First-principles data

| compound | symmetry | case | experiment | functional | remark | result |
|---|---|---|---|---|---|---|
| rhombohedral RbTaI₆ | R3̄m | - | - | r²SCAN | doubtful: it relaxed to a cell whose proportions differ from the given one's by over 8% | atomic volume 45 Å^3/atom |
| cubic TaC | - | uniaxially strained by +1.6% along [110] | - | MGGAC | - | DOS within ~0.2 eV of EF 0.296 states/eV per atom; average Fermi velocity 10.11 10⁵ m/s |
| tetragonal RuNi₂Pt₂Pd | P4/mmm | biaxially strained by +2% in the (001) plane, cell otherwise fixed | - | WC | - | magnetization M 0.2 μ_B/atom |
| L12 Pt₃In | - | - | volume 15.86 Å³/atom (diffraction) | DFT-LDA | - | atomic volume 16 Å^3/atom |